How well do first-principles methods describe Pb2In2Si2O9 (Pna21)?

### Volume
| source | value | notes |
|---|---|---|
| measured | 14.01 Å³/atom | diffraction |
| r²SCAN | 14.34 Å³/atom | calculated |